{"formula": "cubic perovskite BaNiO₃", "sg": "Pm3̄m", "case": "in the SrNiO₃ lattice", "xc": "MN15-L", "remark": "doubtful", "magnetic moment [μB per atom]": 0.28}
{"formula": "GaBiS4", "sg": "Cmmm", "xc": "SCAN+rVV10", "volume [Å³ per atom]": 22.8}
{"formula": "Mg₃WN₄", "sg": "C2/m", "case": "(001) biaxial strain, ε_∥ = +1%, ε_⊥ = 0", "xc": "RS-DDH", "computed band gap [eV]": 3.47}
{"formula": "TiBr₂Cl", "sg": "Ama2", "xc": "HSE", "density of states within about 0.2 eV of the Fermi level [states/eV per atom]": 0.093, "spin polarisation near the Fermi level [%]": 2.05, "largest spin moment on one atom [μB]": 0.139}
{"formula": "MgCd₂HgSTe₃", "sg": "Pm", "xc": "MVS", "hole mass (harmonic mean over directions) [m_e]": 0.368}
{"formula": "Pd2AuIn", "sg": "P4/mmm", "xc": "r²SCAN", "volume [Å³ per atom]": 16.7}
{"formula": "calcite-type InBO₃", "case": "+1% [11̄00] uniaxial strain", "xc": "r²SCAN", "energy relative to the unstrained cell [meV/atom]": 0.695, "uniaxial stress, positive in tension [GPa]": 2.318}
{"formula": "C₃H₃P₇S₃", "sg": "P1̄", "xc": "r2SCAN+D3(BJ)", "density [g/cm³]": 2.219, "mean distance to the nearest neighbour [Å]": 1.671, "lattice constant a [Å]": 6.217, "lattice constant b [Å]": 8.740, "lattice constant c [Å]": 10.16, "mean distance from the P site to its first shell of neighbours [Å]": 1.968}
{"formula": "Cu2ZnCdGa2S6", "sg": "P1", "case": "+1.2% biaxial strain in the (001) plane", "xc": "r²SCAN", "hole mass (harmonic mean over directions) [m_e]": 0.485, "energy relative to the unstrained cell [meV/atom]": 2.737, "mean in-plane stress, positive in tension [GPa]": 1.812}
{"formula": "TaW₃Si₈", "sg": "C2/m", "case": "shear strain of +3.6% between the [001] and [010] directions", "xc": "PET-OMAD-S (machine-learned potential)", "energy relative to the unstrained cell [meV/atom]": 8.489, "shear stress [GPa]": 5.514}
{"formula": "CoPd", "sg": "Pmma", "case": "ε_biax = +3% in the (001) plane", "xc": "MS2", "density of states within about 0.2 eV of the Fermi level [states/eV per atom]": 0.659, "mean Fermi velocity [10⁵ m/s]": 3.999, "spin polarisation near the Fermi level [%]": -57.12, "largest spin moment on one atom [μB]": 2.031, "experiment": "unstrained Co0.5Pd0.5 (alloy, Fm-3m): ordered moment = 1.97 μB (for Co, magnetic diffuse neutron scattering)"}
{"formula": "CaRhFeAsP", "sg": "Imm2", "case": "shear strain of +2.25% between the [010] and [001] directions", "xc": "r²SCAN", "density of states within about 0.2 eV of the Fermi level [states/eV per atom]": 0.409, "energy relative to the unstrained cell [meV/atom]": 0.898, "shear stress [GPa]": 0.746}
{"formula": "Bi₂O₂Se", "sg": "I4/mmm", "xc": "DFT-LDA", "electron effective mass [electron masses]": 0.17, "experiment": "electron mass = 0.14 m_e (body-centred tetragonal, single crystal, in the basal plane, 10 K, ARPES)"}
{"formula": "NiAl₇", "sg": "I4/mmm", "xc": "LAK", "remark": "doubtful", "density of states within about 0.2 eV of the Fermi level [states/eV per atom]": 0.299}
{"formula": "IrSeBr", "sg": "Pmmn", "case": "at 1 gigapascals", "xc": "r2SCAN+D3(BJ)", "volume [Å³ per atom]": 22.5}
{"formula": "BaAs3", "sg": "C2/m", "xc": "r²SCAN", "volume [Å³ per atom]": 28.0}